DFT results

Formula, Symmetry, Case, lab value, Functional, Remark, Result
rocksalt mercuric selenide, "Fm-3m, cubic", -, -, PBEsol, -, density of states within about 0.4 eV of the Fermi level 0.476 states/eV per atom; highest zone-centre vibration of the computed cell 161.4 cm⁻¹
Al4CO4 (aluminium tetraoxycarbide), "Cmc21, orthorhombic", -0.5% equibiaxial strain in (001), unstrained Al4CO4 (Cmc21): volume 12.46 Å³/atom (diffraction), LDA, -, volume 12.0 Å³/atom
Ba2ZrSnO6 (barium zirconium tin oxide), "Fm-3m, cubic", pressurized to 4 GPa, -, rigid-ion Morse (force field), -, volume 14.1 Å³/atom
Ti3PtS4Se2Te2, P1, -, -, rVV10, -, density 5.388 g/cm³; mean distance to the nearest neighbour 2.469 Å; lattice constant a 6.191 Å; lattice constant b 7.101 Å; lattice constant c 7.123 Å; mean distance from the Ti site to its 6 nearest neighbours 2.574 Å
RhNiCu2, Pmm2, -, -, BLYP, -, density of states within about 0.2 eV of the Fermi level 1.091 states/eV per atom; mean Fermi velocity 2.422 10⁵ m/s; spin polarisation near the Fermi level -42.32 %; largest spin moment on one atom 0.623 μB
Ge5Si2C, "Cmm2, orthorhombic", pressurized to 8 GPa, -, PET-OMat-S (machine-learned potential), -, volume 17.9 Å³/atom
CsSnO6I, "P312, trigonal", -, -, HSE06, -, calculated band gap 4.27 eV
Ta3Mn intermetallic, "Cmmm, orthorhombic", -, -, PBEsol+DMFT, -, largest lasting moment of a d shell in the paramagnet 0.501 μB; largest instantaneous moment of a d shell 2.061 μB; mass enhancement of the quasiparticles 1.212
TiCr3 intermetallic, "Immm, orthorhombic", -, -, SevenNet-0 (machine-learned potential), doubtful: it relaxed to a cell whose proportions differ from the given one's by over 8%, energy of formation -0.03 eV/atom
LaPtGe2Si, "I4mm, tetragonal", -, -, r2SCAN, -, lattice constant a 4.486 Å; lattice constant c 9.732 Å; density 8.603 g/cm³; mean distance to the nearest neighbour 2.600 Å
ordered Sc0.5Al0.5N, "R3m, rhombohedral", -, -, r2SCAN, -, static permittivity 10.7
AgCu3 intermetallic, "Pmmm, orthorhombic", -, -, PET-OMAD-S (machine-learned potential), without LO-TO splitting, top optical phonon 236 cm-1
ordered SrAg3Al0.5Ga1.5, "P-6m2, hexagonal", -, -, PBEsol, -, highest zone-centre vibration of the computed cell 278.5 cm⁻¹; energy of mixing from SrAg3Ga2 and SrAg3Al2 in the P6/mmm structure 0.824 meV/atom
TiMn2Ga intermetallic, "Fm-3m, cubic", using the WMn2Ga cell parameters, -, LDA, -, net moment 0.71 μB/atom
Sc4RuIr3, I4/mmm, -, -, r2SCAN, -, lattice constant a 4.529 Å; lattice constant c 12.83 Å; density 10.82 g/cm³; mean distance to the nearest neighbour 2.770 Å
ordered Cd0.25Zn0.75S, "P-43m, cubic", -, "Cd0.25Zn0.75S (alloy, P63mc): band gap 3.2 eV (film, optical absorption)", PBEsol, -, calculated smallest direct gap 1.720 eV